Simulation summary

| Formula | Symmetry | Case | Theory | Remark | Atomic volume [Å3/atom] | experiment |
|---|---|---|---|---|---|---|
| ordered Sc0.5Al0.5N | P-4m2 | - | PBE | - | 12.6 | - |
| CoCuSn2 | P-3m1 | -1.5% biaxial strain in the (11-20) plane | r2SCAN | - | 17.4 | - |
| fluorite-type CrH2 | - | - | r2SCAN | not the ground state; doubtful | 6.9 | - |
| NiZnGa4 | C2/m | -1.5% biaxial strain in the (001) plane | PBEsol | - | 16.0 | - |
| O1 Sn1 | Cmc2_1 | - | LDA | - | 16.9 | volume 19.88 Å³/atom (diffraction) |
| ordered InP0.4As0.4Sb0.2 | R3m | - | PBEsol | - | 28.3 | - |
| Ca2 Fe2 O7 Si1 | P2_1 | - | PBE+U | - | 13.8 | - |
| spinel Sn3N4 | Fd-3m | - | r2SCAN | - | 13.2 | - |
| Ag2 I3 | R-3c | P = 3 GPa | PBEsol | - | 28.3 | - |
| Ru1 Ta1 | P4/mmm | (001) in-plane biaxial strain of +1% | MACE-MPA-0 (machine-learned potential) | - | 16.1 | unstrained Ru1 Ta1 (P4/mmm): volume 15.96 Å³/atom (diffraction) |
| Se5 V2 | Pbam | - | PET-OMat-S (machine-learned potential) | - | 23.9 | - |
| Li2SrTaNbO7 | P4/mmm | - | MACE-MPA-0 (machine-learned potential) | - | 12.4 | - |
| kieserite (MgH2SO5) | - | - | PBEsol | - | 9.9 | volume 9.89 Å³/atom (diffraction) |
| SnGe | P63mc | - | PET-OMAD-S (machine-learned potential) | - | 28.5 | - |
| B2 RuAl | Pm-3m | - | PBE | - | 13.5 | volume 13.39 Å³/atom (diffraction) |
| Al2 Nb1 Ru4 Ti1 | P4/mmm | (001) in-plane biaxial strain of +2% | PBEsol | - | 14.3 | - |